Computed values

When MgCdZn6S8 (space group P-42m) is calculated with DFT (PBE), the lattice constant a is 5.538 Å, the lattice constant c is 11.07 Å, the density is 3.842 g/cm³ and the mean distance to the nearest neighbour is 2.384 Å.
We ran DFT (r2SCAN) on a two-dimensional (2D) nanosheet of ordered InTe0.25Se0.25S0.5 (uniaxial strain of +2% in the sheet plane, transverse to the shortest primitive vector) and found that its lattice constant a is 4.019 Å, its lattice constant b is 7.092 Å, its mean distance to the nearest neighbour is 2.598 Å, its height between the outermost atoms is 5.552 Å, its shortest distance from Te to its first shell of neighbours is 2.814 Å and its longest distance from Te to its first shell of neighbours is 2.835 Å.
When orthorhombic Ti3CaBa2O9 (space group No. 38) is calculated with DFT (PBE), the lattice constant a is 3.938 Å, the lattice constant b is 5.702 Å, the lattice constant c is 17.27 Å, the density is 5.156 g/cm³, the mean distance to the nearest neighbour is 2.039 Å and the shortest distance from O to its first shell of neighbours is 1.833 Å.
When hexagonal AlZr4N3 (space group No. 194) (at p = 2.5 GPa) is calculated with DFT (PBEsol), the lattice constant a is 3.204 Å, the lattice constant c is 24.76 Å, the density is 6.547 g/cm³, the mean distance to the nearest neighbour is 2.337 Å, the shortest distance from Zr to its first shell of neighbours is 2.239 Å and the longest distance from Zr to its first shell of neighbours is 2.290 Å.
When rhombohedral Sn3HfS8 (space group No. 166) (-0.5% strain applied along the [1-100] axis) is calculated with DFT (PBE), the lattice constant a is 7.439 Å, the lattice constant c is 18.12 Å, the density is 4.523 g/cm³, the mean distance to the nearest neighbour is 2.583 Å, the shortest distance from Hf to its first shell of neighbours is 2.575 Å and the longest distance from Hf to its first shell of neighbours is 2.578 Å.
We ran rev-vdW-DF2 on Ti3ReS8 (space group P-6m2) (at 0.5 GPa) and found that its lattice constant a is 3.292 Å, its lattice constant c is 23.50 Å, its density is 4.413 g/cm³ and its mean distance to the nearest neighbour is 2.421 Å.
In experiments on VCrO4 (Cmcm), a = 5.589, b = 8.252, c = 5.993 Å (on the paper's own axes). When orthorhombic VCrO4 (space group No. 63) (-0.5% strain applied along the [001] axis) is calculated with DFT (PBE), the lattice constant a is 5.591 Å, the lattice constant b is 8.362 Å, the lattice constant c is 6.073 Å, the density is 3.905 g/cm³, the mean distance to the nearest neighbour is 1.764 Å and the shortest distance from O to its first shell of neighbours is 1.669 Å.
In the lab, PtSi (Pnma) shows a = 5.595, b = 3.603, c = 5.932 Å (diffraction, on the paper's own axes) and a density of 12.47 g/cm³ (orthorhombic). When MnP-type PtSi is calculated with DFT (PBEsol), the lattice constant a is 5.585 Å, the lattice constant b is 3.607 Å, the lattice constant c is 5.913 Å, the density is 12.44 g/cm³, the mean distance to the nearest neighbour is 2.421 Å and the shortest distance from Pt to another atom is 2.421 Å.
Experiment gives TiBaO3 (cubic perovskite, Pm-3m) at ambient pressure a = 4.012 Å (cubic phase, stable above 393 K). Experiment gives TiBaO3 (cubic, Pm-3m) at ambient pressure a density of 6.017 g/cm³ (above 393 K). We ran DFT (PBEsol) on cubic TiBaO3 (at p = 4 GPa) and found that its lattice constant a is 3.942 Å, its density is 6.322 g/cm³, its mean distance to the nearest neighbour is 2.134 Å and its mean distance from the Ti site to its 6 nearest neighbours is 1.971 Å.
In experiments on unstrained WSi2 (C11b, I4/mmm), the density is 9870 kg/m³. In experiments on unstrained WSi2 (tetragonal, I4/mmm), a = 3.212, c = 7.88 Å. We ran DFT (PBE) on tetragonal WSi2 (space group No. 139) (-1.2% strain applied along the [001] axis) and found that its lattice constant a is 3.234 Å, its lattice constant c is 7.769 Å, its density is 9.807 g/cm³, its mean distance to the nearest neighbour is 2.582 Å, its shortest distance from W to its first shell of neighbours is 2.597 Å and its longest distance from W to its first shell of neighbours is 2.625 Å.
Experimentally, SnAg2Li (Fm-3m) has a = 6.592 Å (293 K, diffraction). When Heusler SnAg2Li is calculated with DFT (r2SCAN), the lattice constant a is 6.620 Å, the density is 7.815 g/cm³ and the mean distance to the nearest neighbour is 2.867 Å.
We ran DFT (PBEsol) on trigonal CaPbSb4O12 (space group No. 162) (-1% strain applied along the [1-100] axis) and found that its lattice constant a is 5.250 Å, its lattice constant c is 10.42 Å, its density is 6.140 g/cm³, its mean distance to the nearest neighbour is 2.046 Å, its shortest distance from Ca to its first shell of neighbours is 2.391 Å and its longest distance from Ca to its first shell of neighbours is 2.400 Å.
When Nb2CN (space group P4/mmm) (-0.5% biaxial strain in the (001) plane) is calculated with DFT (r2SCAN), the lattice constant a is 3.129 Å, the lattice constant c is 4.456 Å, the density is 8.064 g/cm³, the mean distance to the nearest neighbour is 2.212 Å, the shortest distance from C to its first shell of neighbours is 2.212 Å and the longest distance from C to its first shell of neighbours is 2.228 Å.
When orthorhombic ordered Hf1.5Zr0.5N (space group No. 38) is calculated with DFT (PBEsol), the lattice constant a is 3.235 Å, the lattice constant b is 7.473 Å, the lattice constant c is 7.544 Å, the density is 11.92 g/cm³ and the mean distance to the nearest neighbour is 2.217 Å.
We ran DFT (PBE) on tetragonal Pb2GaMn2 (space group No. 83) and found that its lattice constant a is 7.949 Å and its lattice constant c is 3.415 Å.
We ran DFT (PBEsol) on monoclinic LaAsP2 (space group No. 12) ((010) in-plane biaxial strain of +1.5%) and found that its lattice constant a is 9.217 Å, its lattice constant b is 7.201 Å, its lattice constant c is 5.465 Å, its density is 5.463 g/cm³, its mean distance to the nearest neighbour is 2.504 Å and its shortest distance from P to its first shell of neighbours is 2.292 Å.
Experiment gives Cs3As5O9 (P31m) a = 8.455, c = 6.026 Å (diffraction). We ran DFT (PBEsol) on Cs3As5O9 (space group P31m) and found that its lattice constant a is 8.464 Å, its lattice constant c is 6.077 Å, its density is 4.041 g/cm³ and its mean distance to the nearest neighbour is 1.974 Å.
We ran DFT (PBE) on HgZnO2 (space group Cmmm) (+1.2% uniaxial strain along [100]) and found that its lattice constant a is 8.148 Å, its lattice constant b is 9.261 Å, its lattice constant c is 3.377 Å, its density is 7.766 g/cm³, its mean distance to the nearest neighbour is 2.064 Å and its shortest distance from Zn to its first shell of neighbours is 1.987 Å.
We ran DFT (PBE) on tetragonal ordered GaSb0.25As0.5P0.25 (space group No. 111) ((001) in-plane biaxial strain of +3%) and found that its lattice constant a is 5.991 Å, its lattice constant c is 5.645 Å, its density is 4.766 g/cm³, its mean distance to the nearest neighbour is 2.506 Å, its shortest distance from As to its first shell of neighbours is 2.538 Å and its longest distance from As to its first shell of neighbours is 2.538 Å.
In the lab, unstrained Sb2Te3 (R-3m) shows a = 4.25 Å and a density of 6.44 g/cm³ (298 K). We ran PBE+D3(BJ) on rhombohedral Sb2Te3 (space group No. 166) ((0001) in-plane biaxial strain of -4.5%) and found that its lattice constant a is 4.080 Å, its lattice constant c is 31.30 Å, its density is 6.916 g/cm³, its mean distance to the nearest neighbour is 2.997 Å, its shortest distance from Sb to its first shell of neighbours is 2.967 Å and its longest distance from Sb to its first shell of neighbours is 3.117 Å.
When trigonal GeSi5 (space group No. 156) is calculated with DFT (PBE), the lattice constant a is 3.896 Å, the lattice constant c is 9.542 Å, the density is 2.821 g/cm³ and the mean distance to the nearest neighbour is 2.374 Å.
When hexagonal Ni4YB (space group No. 191) is calculated with DFT (r2SCAN), the lattice constant a is 4.950 Å, the lattice constant c is 6.883 Å, the density is 7.607 g/cm³, the mean distance to the nearest neighbour is 2.236 Å, the shortest distance from B to its first shell of neighbours is 2.023 Å and the longest distance from B to its first shell of neighbours is 2.023 Å.
We ran DFT (r2SCAN) on TaNb2N3 (space group Immm) (at 2 GPa) and found that its lattice constant a is 3.106 Å, its lattice constant b is 4.394 Å, its lattice constant c is 9.399 Å, its density is 10.59 g/cm³, its mean distance to the nearest neighbour is 2.171 Å and its shortest distance from Ta to its first shell of neighbours is 2.139 Å.
We ran PBE+U on orthorhombic BiNi2PO6 (space group No. 63) and found that its lattice constant a is 7.822 Å, its lattice constant b is 11.97 Å and its lattice constant c is 5.311 Å.